DFT results

r2SCAN+rVV10 gives 3R-calcium digermanide a volume per atom of 23.6 Å3/atom.
r2SCAN+rVV10 gives MnZrSe$_{3}$ (space group R-3, #148) a volume per atom of 23.4 Å3/atom.
hybrid DFT (HSE06) gives Fe$_{2}$GeO$_{5}$ (space group Ima2, #46) a volume per atom of 15.7 Å3/atom.
r2SCAN+rVV10 predicts that Mn$_{2}$SBr$_{2}$ (space group P-3m1, #164) has a volume per atom of 22.4 Å3/atom.
DFT (r2SCAN) predicts that gallium sesquioxide (space group I4/m, #87) (non-spin-polarized) has a volume per atom of 11.4 Å3/atom. In experiments on Ga2O3 (C2/m), the volume is 10.44 Å³/atom (273 K, diffraction).
DFT (r2SCAN) gives In$_{2}$Sn$_{3}$Si$_{2}$ (space group I4/mmm, #139) a volume per atom of 25.1 Å3/atom.
hybrid DFT (HSE06) predicts that CuMg$_{4}$V$_{2}$O$_{10}$ (space group P1, #1) has a volume per atom of 11.0 Å3/atom.
DFT (r2SCAN) predicts that La$_{2}$NbO$_{4}$ (space group Ama2, #40) has a volume per atom of 15.7 Å3/atom.